Computed values

formula & symmetry & system & theory & remark & result & experiment \\
\hline
CuAu-I ordered InGaAs$_{2}$ & - & - & r2SCAN & - & shear modulus (Hill average) 36.16 GPa; Young's modulus (Hill average) 91.28 GPa; energy relative to the P3m1 structure -19.52 meV/atom; Poisson's ratio (Hill average) 0.262; Vickers hardness (empirical estimate) 5.460 GPa & - \\
hexagonal ZrSeTe & P6$_{3}$mc & - & rev-vdW-DF2 & doubtful & density of states within about 0.2 eV of the Fermi level 0.189 states/eV per atom & - \\
cubic Sr2NiWO6 & Fm-3m & -0.8% biaxial strain in the (111) plane & PBEsol & - & volume 12 Å³/atom & unstrained Sr2NiWO6 (I4/m): volume 12.22 Å³/atom (diffraction) \\
wurtzite cadmium sulfide & - & - & PBE & without LO-TO splitting & top optical phonon 281 cm-1 & CdS (F-43m): highest zone-centre phonon 246 cm⁻¹ (film, 4.1 nm, 100 K, in situ resonant Raman) \\
trigonal Al$_{2}$Co & P$\bar{3}$m1 & - & SevenNet-l3i5 (machine-learned potential) & - & elastic constant C11 280.1 GPa; elastic constant C12 151.3 GPa; elastic constant C13 134.2 GPa; elastic constant C33 203.7 GPa; elastic constant C44 36.99 GPa & - \\
monoclinic Pd$_{2}$TeSe$_{3}$ & P2$_{1}$ & -2.25% biaxial strain in the (010) plane & MS2 & - & calculated band gap 0.0 eV & - \\
Ti3PtSi4 & Pm & - & LDA & - & density of states within about 0.2 eV of the Fermi level 0.642 states/eV per atom & - \\
trigonal palladium thiophosphate & P$\bar{3}$m1 & -0.5% biaxial strain in the (0001) plane & PBE0@PBE & - & calculated band gap 3.2 eV & unstrained Pd3P2S8 (P-3m1): band gap 2.12 eV \\
tetragonal CrFe$_{2}$Co$_{2}$Ni$_{7}$ & P$\bar{4}$m2 & - & MACE-MPA-0 (machine-learned potential) & - & lowest optical phonon at the zone centre (negative if imaginary) 112.0 cm⁻¹ & - \\
hexagonal close-packed yttrium & - & at 2 GPa & r2SCAN & - & volume 32 Å³/atom & Y (P63/mmc) at ambient pressure: volume 33.79 Å³/atom (diffraction) \\
Ruddlesden-Popper strontium orthostannate & I4/mmm & +2% biaxial strain in the (100) plane, other dimensions held & PBEsol & - & hole mass (harmonic mean over directions) 1.368 m_e; energy relative to the unstrained cell 10.40 meV/atom; mean in-plane stress, positive in tension 5.575 GPa & - \\
FeNiB & Fmmm & -3% biaxial strain in the (010) plane & optB88-vdW & - & density of states within about 0.2 eV of the Fermi level 0.853 states/eV per atom; spin polarisation near the Fermi level -9.79 %; largest spin moment on one atom 1.572 μB & - \\
alpha-iron & - & +1% biaxial strain in the (001) plane & LDA & - & net moment 2.0 μB/atom & unstrained Fe (bcc, Im-3m): saturation moment per atom 2.2 μB (0 K) \\
rhombohedral Hg$_{2}$NI & R3m & at 2 GPa & PBEsol & - & density of states within about 0.2 eV of the Fermi level 0.088 states/eV per atom & - \\
B20 CoSi & P213 & - & rSCAN & - & volume 11 Å³/atom & - \\
monoclinic Mg$_{2}$Sn$_{2}$SiO$_{8}$ & C2/m & - & PBE & - & energy of formation -2.0 eV/atom & - \\
orthorhombic HfTi$_{3}$O$_{8}$ & Immm & +2.4% biaxial strain in the (001) plane & r2SCAN & - & hole mass (harmonic mean over directions) 2.121 m_e; mean in-plane stress, positive in tension 13.64 GPa & - \\
orthorhombic Ni$_{3}$Au$_{2}$Cd$_{3}$ & Pmmm & -0.8% biaxial strain in the (001) plane & PET-OMAD-S (machine-learned potential) & without LO-TO splitting & top optical phonon 209 cm-1 & - \\
orthorhombic Hf$_{2}$ZrVO$_{8}$ & Cmmm & - & r2SCAN & - & net moment 0.1 μB/atom & - \\
orthorhombic PbBiFeTiO$_{6}$ & Imm2 & +2% biaxial strain in the (001) plane & PBEsol & - & net moment 0.5 μB/atom & - \\
cubic lead hafnate & Pm$\bar{3}$m & on the lattice of PbTiO3 & LAK & - & hole mass (harmonic mean over directions) 0.436 m_e & - \\
hexagonal B$_{4}$N$_{3}$P & P$\bar{6}$m2 & - & SevenNet-l3i5+D3(BJ) (machine-learned potential) & doubtful: it relaxed to a cell whose proportions differ from the given one's by over 8% & elastic constant C11 1383 GPa; elastic constant C12 1515 GPa; elastic constant C13 62.33 GPa; elastic constant C33 83.89 GPa; elastic constant C44 6.21 GPa & - \\
YGaN2 & I41/amd & - & PET-OMat-S (machine-learned potential) & - & energy of formation -0.8 eV/atom & - \\
cubic Ba$_{2}$TiMnO$_{6}$ & Fm$\bar{3}$m & - & PBEsol & not the ground state & bulk modulus 180 GPa & - \\